ordered AlP₀.₈Sb₀.₂(100) in I4̄, 17.7-Å-thick slab by rev-vdW-DF2 => electron affinity (EA) 4.5 eV
RbGdO₂ in R3̄m by HISS => computed E_gap 5.3 eV
Ni₂InTaO₆ in R3, N at the O position (site 1 of 2), substitution level 1/24 by DFT-HSE06 => cell length a 5.198 Å, lattice constant c 14.19 Å, average distance from the dopant site to its 4 nearest neighbors 2.064 Å, volume change per atom 0.187 %
L10 NbIr, Lu at the Nb position, with 6.25% lutetium by DFT-PBEsol => electronic density of states near the Fermi level (within about 0.4 eV) 0.827 states/eV per atom
GaSe in P-6m2, Ti substituting for Ga (site 1 of 2), 1 in 16 by r²SCAN+rVV10 => cell length a 3.770 Å, lattice constant c 16.07 Å, average distance from the dopant site to its 4 nearest neighbors 2.489 Å, volume change per atom 0.772 %
Ti₂FeIr in Fm3̄m, neutral Ti-on-Fe antisite defect, supercell size: 32 atoms, reference: pure elements by BEEF-vdW (remark: doubtful: it includes the strain energy of another functional's geometry) => E_f 0.6 eV
RbNa₂As in Pmmn by DFT-HSE06 (remark: doubtful) => orientationally averaged effective hole mass (harmonic average) 1.067 m_e
Y₄Ni₂SnGe₄ in P1̄, As at the Ge position (8-fold site), substitution level 1/12 by DFT-HSE06 => ΔE_sub -0.5 eV
K₇TaAs₄ in Pmn2₁ by r²SCAN+rVV10 => computed largest energy gap near the Fermi level 1.630 eV, computed electronic gap between occupied and empty levels 1.630 eV [expt.: band gap 1.8 eV]
Sc₄IrNi₂(0001) in R3̄m, 7.2-Å-thick slab by mBEEF (remark: doubtful: it includes the strain energy of another functional's geometry) => surface energy 1.0 J/m2
CaZnSn in Cmcm by r²SCAN-L => electronic density of states near the Fermi level (within about 0.4 eV) 0.231 states/eV per atom
ZnWN2 in P63/mmc, (11-20) surface, 4.3 Å film by mBEEF (remark: doubtful: it includes the strain energy of another functional's geometry) => surface energy 2.4 J/m2
Ta₅GaSi₂ in Fmmm, Cd at the Ga position, substitution level 1/4 by DFT-r2SCAN => electronic density of states near the Fermi level (within about 0.4 eV) 0.275 states/eV per atom
BaPdCuGa(112̄0) in R3m, 8.7-Å-thick slab by DFT-r2SCAN => surface energy 0.8 J/m2
Ta₂TeSe₂ in Pm by DFT-HSE06 => computed E_gap 0.0 eV
Fe₈Al in I4/mmm, neutral H in an interstitial position, calculated in a cell of 27 atoms by DFT (LDA) => electronic density of states near the Fermi level (within about 0.4 eV) 1.007 states/eV per atom, spin polarisation in the vicinity of the Fermi level -2.07 %, net magnetic moment of the simulation cell (spin only) 51.51 Bohr magnetons, maximum local spin moment 2.307 Bohr magnetons
Ca₂Ag₃AlSn₄ in P4̄m2, neutral Ag-site vacancy (5-fold site), calculated in a cell of 30 atoms by DFT-r2SCAN => electronic density of states near the Fermi level (within about 0.4 eV) 0.260 states/eV per atom
Nb₂B₃ in Cmcm, Ni at the Nb position (12-fold site), with 25% nickel by TPSS => electronic density of states near the Fermi level (within about 0.4 eV) 0.374 states/eV per atom
Hf₅Mn₄Ga in P4/mmm by DFT-PBEsol => computed E_gap 0.0 eV
Au₄Al₃(110) in I4/mmm, 4.9-Å-thick slab by DFT-PBEsol => electron work function 4.8 eV
Zr₄CN₃(101̄0) in P3̄m1, 13.8-Å-thick slab by DFT-HSE06 => computed E_gap 0.0 eV
Al3GaSbAs3 in R3m by DFT (LDA) => orientationally averaged effective hole mass (harmonic average) 0.166 m_e, formation energy referenced to the P4̄3m phases of Al₃GaSb₄ and Al₃GaAs₄ 24.91 meV atom⁻¹
AlNbCN in P3m1, neutral Nb self-interstitial, calculated in a cell of 36 atoms by DFT-HSE06 => electronic density of states near the Fermi level (within about 0.4 eV) 0.186 states/eV per atom
SnBi₄S₇ in P3̄m1, Cl at the S position (site 2 of 4), substitution level 1/21 by r²SCAN+rVV10 (remark: doubtful) => ΔE_sub -0.2 eV